Q: What does GFN1-xTB (tight binding) give for Bi3Se4 (space group R-3m, #166) (remark: doubtful: it relaxed to a cell whose proportions differ from the given one's by over 8%)?
A: The V/N is 25.8 Å³/atom.
In the lab, it shows a volume of 29.67 Å³/atom (diffraction).

Task: estimate the MACE-MPA-0 (machine-learned potential) result for Sr2CPNIBr (space group Pm).
Answer: V/N 29.1 Å³/atom

Q: What does r²SCAN give for SnRh2Np2 (space group P4/mbm, #127)?
A: The V/N is 21.2 Å³/atom.

Q: What does HSE give for CdAg2SiS2Se2 (space group C2, #5)?
A: The V/N is 24.1 Å³/atom.

Task: estimate the PET-OMAD-S (machine-learned potential) result for WHf8 (space group I4/mmm, #139).
Answer: V/N 20.8 Å³/atom

Q: What does rev-vdW-DF2 give for CBrN (space group Pmmn, #59)?
A: The V/N is 21.8 Å³/atom.

Task: estimate the r²SCAN result for CrSi (space group Pm-3m).
Answer: V/N 12.0 Å³/atom
When CrSi (P213) is measured, the volume is 12.33 Å³/atom (diffraction).

Task: estimate the r2SCAN+D3(BJ) result for SbTeSe4 (space group C2/c, #15).
Answer: V/N 26.8 Å³/atom

Q: What does HSE give for CaMg5Se6 (space group C2/m) (+0.8% biaxial strain in the (100) plane)?
A: The V/N is 21.5 Å³/atom.

Task: estimate the PET-OMat-S (machine-learned potential) result for Al4PtIr3 (space group R-3m, #166).
Answer: V/N 14.0 Å³/atom

Task: estimate the rVV10 result for ZrSnSSe3 (space group Cm).
Answer: V/N 26.1 Å³/atom

Task: estimate the rev-vdW-DF2 result for TaW3S2Se4Te2 (space group P3m1, #156) (P3m1 site ordering, fraction of unlike pairs = 4%).
Answer: V/N 21.3 Å³/atom

Task: estimate the HSE06+D3 result for GaHgBr4 (space group P-1, #2) (+4.5% biaxial strain parallel to (001)).
Answer: V/N 36.0 Å³/atom

Task: estimate the MACE-MPA-0 (machine-learned potential) result for Rh3GaGe2 (space group P6/mmm).
Answer: V/N 16.8 Å³/atom

Task: estimate the MEAM (force field) result for D022 Pt3V (-1.5% biaxial strain parallel to (100)).
Answer: V/N 14.3 Å³/atom
Experimentally, unstrained Pt3V (I4/mmm) has a volume of 14.36 Å³/atom (diffraction).

Q: What does GGA-PBEsol give for Fe5Si (space group P-3m1, #164) (-0.5% biaxial strain parallel to (0001))?
A: The V/N is 10.6 Å³/atom.

Q: What does GGA-PBEsol give for palladium silicide (space group P63/mmc, #194)?
A: The V/N is 13.9 Å³/atom.
Measurements on Pd2Si (P-62m) find a volume of 13.94 Å³/atom (diffraction).

Q: What does r²SCAN give for CaCu3PdZn2 (space group Fmm2)?
A: The V/N is 15.1 Å³/atom.

Q: What does SevenNet-0 (machine-learned potential) give for Ta4IrCu3 (space group Pmmm)?
A: The V/N is 15.3 Å³/atom.

Task: estimate the GGA-PBEsol result for CoTiB2 (space group P21/c, #14).
Answer: V/N 8.9 Å³/atom

Q: What does MACE-MPA-0 (machine-learned potential) give for CrNb15 (space group Cmmm, #65)?
A: The V/N is 17.8 Å³/atom.

Q: What does GGA-PBEsol give for CuNiCoZr (space group Pmmm, #47)?
A: The V/N is 12.8 Å³/atom.

Task: estimate the MACE-MPA-0 (machine-learned potential) result for half-Heusler RhThSb.
Answer: V/N 24.9 Å³/atom

Q: What does PET-MAD-S 1.6 (machine-learned potential) give for TaW3B4 (space group Amm2, #38) (+3% biaxial strain parallel to (100))?
A: The V/N is 10.9 Å³/atom.